Calculated properties

## Cu2GeTe3 (P31m)
DFT (PBEsol) results
compression modulus: 56 GPa

## VRh (P4/mmm)
r²SCAN+SOC results
electronic density of states near the Fermi level (within about 0.4 eV): 1.052 states/eV per atom

## ScHfZn4 (P4/mmm, #123)
SOGGA results
volume: 16.1 Å^3/atom

## Sr2Al2O5 (C2/m, #12)
DFT (PBEsol) results
compression modulus: 116 GPa

## Na2BaSiS4 (I-42m)
PET-OMAD-S+D3(BJ) (machine-learned potential) results
E_form: -1.45 eV atom⁻¹

## ZrMo2N (P4/nmm, #129), on the lattice of ZrNb2N
PET-OMAD-S (machine-learned potential) results
lowest optical phonon frequency at Γ (imaginary shown as negative): 89.68 1/cm

## beta-cristobalite SiO2 (I-42d), +2% uniaxial strain along [110]
r2SCAN meta-GGA results
remark: without LO-TO splitting
highest Γ-point phonon frequency: 1146 1/cm
measured: unstrained SiO2 (P42/mnm): highest zone-centre phonon 966.2 cm⁻¹ (Raman)

## Ge2NiF6 (P-3, #147)
DFT-LDA results
volume: 12.2 Å^3/atom

## ordered NbAs0.4P0.6 (P-6m2, #187)
r2SCAN meta-GGA results
electronic density of states near the Fermi level (within about 0.2 eV): 0.210 states/eV per atom

## Nb2CSi (Pmn21, #31)
DFT (PBEsol) results
volume: 13.9 Å^3/atom

## Li2ScTlS2Se2 (P1, #1), -0.75% uniaxial strain along [010]
HSE06 hybrid DFT results
volume: 25.0 Å^3/atom

## Cd3STe2 (P3m1, #156)
DFT (PBEsol) results
volume: 30.8 Å^3/atom

## PtNi2Al (I-4m2)
DFT (PBEsol) results
electronic density of states near the Fermi level (within about 0.2 eV): 1.204 states/eV per atom
average Fermi velocity: 2.144 10⁵ m/s
DOS spin polarization near EF: -23.74 %
polycrystalline shear modulus in the Voigt-Reuss-Hill approximation: 77.29 GPa
VRH-averaged elastic modulus E: 207.2 GPa
c11: 282.9 GPa

## BaAu2InS4 (I222, #23)
PET-OMat-S (machine-learned potential) results
lowest optical phonon frequency at Γ (imaginary shown as negative): 27.66 1/cm

## Zn2Al (Cmcm, #63)
DFT (PBEsol) results
cell parameter a: 7.542 Å
lattice parameter b: 4.985 Å
lattice parameter c: 4.927 Å
D_calc: 5.656 g/cm³
mean nearest-neighbor separation: 2.509 Å
mean separation ⟨d⟩ between zinc and its 12 closest neighbors: 2.854 Å

## YLiO2 (R-3m, #166)
HSE06 hybrid DFT results
strong optical absorption onset E_onset at 10 μm⁻¹: 5.861 eV
reflectance (589 nm): 7.255 %
index of refraction n for 589 nm light: 1.737
extinction coefficient at 589 nm: 0.000
index of refraction n for 193 nm light: 2.137
extinction coefficient at 193 nm: 0.491